When BAlAsBi (space group P3m1, no. 156) is calculated with DFT (LDA), the cell volume per atom is 19.7 Å³ per atom.

We ran optB88-vdW on ilmenite-type NaBiO3 and found that its cell volume per atom is 15.1 Å³ per atom. Measurements on it find a volume of 14.30 Å³/atom (diffraction).

We ran PBE+U on TmGdMo12P7 (space group P-6) and found that its cell volume per atom is 15.4 Å³ per atom.

We ran DFT-r2SCAN on MnRhNiGe (space group F-43m, no. 216) and found that its cell volume per atom is 13.1 Å³ per atom.

When Ba4TiSn3O12 (space group Im-3m) is calculated with DFT-PBE, the cell volume per atom is 14.3 Å³ per atom.

When zinc blende HfN (biaxially strained by +2% in the (110) plane) is calculated with DFT-PBEsol, the cell volume per atom is 14.9 Å³ per atom. In experiments on unstrained HfN (Fm-3m), the volume is 11.53 Å³/atom (diffraction).

We ran PET-OMAD-S (machine-learned potential) on AuAg2Cu2In7 (space group P2, no. 3) (4 GPa) and found that its cell volume per atom is 19.0 Å³ per atom.

When WPN3 (space group Amm2) is calculated with MACE-MPA-0 (machine-learned potential), the cell volume per atom is 13.6 Å³ per atom.

When TiPtS2Se2 (space group C2/m) is calculated with vdW-DF-C09, the cell volume per atom is 19.9 Å³ per atom.

We ran SevenNet-l3i5 (machine-learned potential) on Li2FeTe2 (space group P-4m2) (+1% biaxial strain in the (001) plane) (remark: not the ground state) and found that its cell volume per atom is 26.0 Å³ per atom.

When ZnSnS2 (space group P4/nmm, no. 129) (2 GPa) is calculated with rVV10, the cell volume per atom is 23.1 Å³ per atom.

When CGe2Si2 (space group R3m, no. 160) (1 GPa) is calculated with GFN1-xTB (tight binding), the cell volume per atom is 18.0 Å³ per atom.